Task: estimate the r2SCAN+rVV10 result for alpha-dinitrogen tetroxide (spin-unpolarized).
Answer: crystallographic density Dx 2.09 g/cm3 and cohesive energy Ec 3.73 eV/atom
As measured, N2O4 (solid, Im-3) has a density of 1.979 g/cm³ (78 K).

Task: estimate the r2SCAN+U result for AlBO5V in Cmc21, orthorhombic.
Answer: maximum local moment m_max 0.77 Bohr magnetons, volume magnetization μ0M 0.00 T and energetic preference for ferromagnetism over the lowest-lying alternative ordering -2 meV per magnetic atom

Task: estimate the r2SCAN+rVV10 result for Nb2O7Rh in Pnma, orthorhombic.
Answer: crystallographic density Dx 5.80 g/cm3, E_hull (compound itself excluded from the hull) 56 meV/atom and cohesive energy Ec 6.23 eV/atom

Task: estimate the r²SCAN result for CoSnTh in P4/nmm, tetragonal.
Answer: bulk elastic modulus 79 GPa

Q: What does r2SCAN+U give for NaVO2 in R-3m?
A: The crystallographic density Dx is 4.21 g/cm3 and the E_hull (compound itself excluded from the hull) is -51 meV/atom.

Task: estimate the r2SCAN+rVV10 result for O2PbZr3 in Cmcm, orthorhombic.
Answer: V/N 18 Å^3/atom

Q: What does r²SCAN give for the Ni2Te2Tl (101) surface in I4/mmm, tetragonal?
A: The E_surf is 0.2 J/m2.

Q: What does r2SCAN+U give for Na3Co(CO3)2Cl in Fd-3?
A: The V/N is 13 Å^3/atom.
As measured, it has a volume of 13.18 Å³/atom (123 K, diffraction).

Task: estimate the r2SCAN+rVV10 result for Au2O3Sn2 in Pm, monoclinic.
Answer: ΔHf -1.2 eV/atom

Task: estimate the r2SCAN+rVV10 result for Au2S4Sc2Sn in Cm, monoclinic.
Answer: crystallographic density Dx 6.54 g/cm3, E_hull (compound itself excluded from the hull) 54 meV/atom, cohesive energy Ec 4.83 eV/atom and D(EF) 0.07 per eV per atom

Task: estimate the r2SCAN+U result for Cu2TiO4 in C2/m.
Answer: crystallographic density Dx 5.18 g/cm3

Q: What does r²SCAN give for the dicalcium silicate (101) surface in I-42d, tetragonal?
A: The ionization potential (IP) is 4.0 eV.

Task: estimate the r²SCAN result for the Ir2O6W (102) surface in P2/c, monoclinic.
Answer: E_surf 1.4 J/m2

Task: estimate the r²SCAN result for the Hf2O2Sn (103) surface in I4/mmm, tetragonal.
Answer: E_surf 1.1 J/m2

Q: What does G0W0@r2SCAN, with r2SCAN's spin-orbit correction give for Al2As4CdGe in I-42m, tetragonal (light: sun, lifetime: 1, gap: G0W0, bands: semilocal)?
A: The calculated bandgap of the PV cell absorber is 1.81 eV.

Task: estimate the r²SCAN result for GeHf2O6 in P21/c, monoclinic.
Answer: V/N 11 Å^3/atom